DFT results

Formula & Space group & Case & Method & Remark & Result & lab value \\
\hline
MgO$_{4}$Zn$_{3}$ & #38 & - & PBEsol+U & - & calculated bandgap 1.74 eV & Mg0.25Zn0.75O (alloy, wurtzite, P63mc): band gap 3.8 eV (film, 300 K, optical absorption) \\
Y2TaNbO8 & P2 & - & GGA-PBEsol & - & calculated widest gap in the density of states around E$_{F}$ 3.542 eV; calculated E$_{gap}$ (HOMO-LUMO) 3.542 eV & - \\
AlGa$_{2}$In$_{2}$P$_{5}$(11$\bar{2}$0) surface & #160 & thickness t = 4.0 Å & GGA-PBEsol & - & electron affinity 3.77 eV & - \\
AlN$_{2}$Sc(11$\bar{2}$0) surface & #156 & thickness t = 5.0 Å & GGA-PBEsol & - & calculated direct gap E$_{g}$,dir 1.771 eV & - \\
PbGe2Si9C12 & P3m1 & - & PET-MAD-S 1.6 (machine-learned potential) & - & bulk modulus K 199 GPa & - \\
AuCoSi$_{2}$(010) surface & #31 & thickness t = 5.5 Å & GGA-PBEsol & doubtful: it includes the strain energy of another functional's geometry & surface energy per unit area 1.58 J/m^2 & - \\
Mo$_{3}$N$_{4}$Ta(10$\bar{1}$0) surface & #164 & thickness t = 4.9 Å & r²SCAN & - & electronic DOS in a window of about ±0.2 eV centered on the Fermi energy 0.409 states/eV per atom & - \\
AcLa & #123 & - & GGA-PBEsol & doubtful: the cell and its end members may not have kept one structure & alloy formation energy referenced to the Fm$\bar{3}$m phases of actinium and lanthanum 9.019 meV atom⁻¹ & - \\
tetragonal WO3 & P4/ncc & (100) surface, 10.7 Å film & GGA-PBE & - & average nearest-neighbor distance ⟨d$_{NN}$⟩ 1.801 Å; slab thickness d between the centres of the outermost atoms 10.69 Å; closest atom–atom distance 1.722 Å & - \\
hexagonal close-packed Rh(0001) surface & - & thickness t = 8.8 Å & GGA-PBEsol & doubtful: the k-mesh, or the interpolation on it, may be too coarse & electronic DOS in a window of about ±0.2 eV centered on the Fermi energy 1.924 states/eV per atom & - \\
AlSb(110) surface & - & thickness t = 6.5 Å & GGA-PBE & doubtful: it includes the strain energy of another functional's geometry & surface energy per unit area 0.57 J/m^2 & - \\
Li$_{4}$NbO$_{12}$Ta$_{3}$ & #146 & - & GGA-PBEsol & doubtful & directional harmonic mean hole mass ⟨1/m$_{h}$*⟩⁻¹ 2.715 m_0 & - \\
Ag$_{2}$HgSiTe$_{4}$ & #121 & - & PET-OMAD-S (machine-learned potential) & - & G$_{VRH}$ 14.00 GPa; Young's modulus (Voigt–Reuss–Hill average) 38.04 GPa; elastic tensor component C$_{11}$ 57.16 GPa; elastic tensor component C$_{12}$ 39.05 GPa; elastic tensor component C$_{13}$ 38.71 GPa; elastic tensor component C$_{33}$ 56.59 GPa & - \\
NiTi2 & Fm-3m & (111) surface, 10.0 Å film & GGA-PBE & - & electronic DOS in a window of about ±0.2 eV centered on the Fermi energy 1.677 states/eV per atom & - \\
CoHfNiSi$_{2}$ & #119 & - & GGA-PBEsol & - & unit-cell edge length a 3.680 Å; cell length c 9.656 Å; density 8.945 g/cm³; average nearest-neighbor distance ⟨d$_{NN}$⟩ 2.356 Å; closest atom–atom distance 2.234 Å & - \\
antifluorite Na2S & Fm-3m & - & GGA-PBEsol & - & mean atomic volume 22.8 Å^3/atom & volume 23.39 Å³/atom (diffraction) \\